sulvanite-type Cu3NbS4: theory against experiment

### Lattice constant a
| source | value | notes |
|---|---|---|
| DFT-PBE | 5.541 Å | calculated |
| expt. | 5.5 Å | X-ray diffraction |
| expt. | 5.501 Å | powder XRD |

### Highest zone-center phonon (calculated without LO-TO splitting)
| source | value | notes |
|---|---|---|
| DFT-PBE | 420.2 cm⁻¹ | calculated |
| expt. | 440 cm⁻¹ | infrared reflectivity |

### Volume
| source | value | notes |
|---|---|---|
| B3LYP | 22.9 Å³/atom | calculated |
| DFT-r2SCAN | 20.64 Å³/atom | calculated |
| PET-OMat-S (machine-learned potential) | 20.97 Å³/atom | calculated |
| DFT-HSE06 | 21.53 Å³/atom | calculated |
| PET-MAD-S 1.6 (machine-learned potential) | 20.78 Å³/atom | calculated |
| r2SCAN+D3(BJ)-ATM | 20.18 Å³/atom | calculated |
| DFT-PBE | 21.26 Å³/atom | calculated |
| DFT-PBEsol | 19.97 Å³/atom | calculated |
| MACE-MPA-0 (machine-learned potential) | 21.35 Å³/atom | calculated |
| expt. | 20.80 Å³/atom | 294 K, diffraction |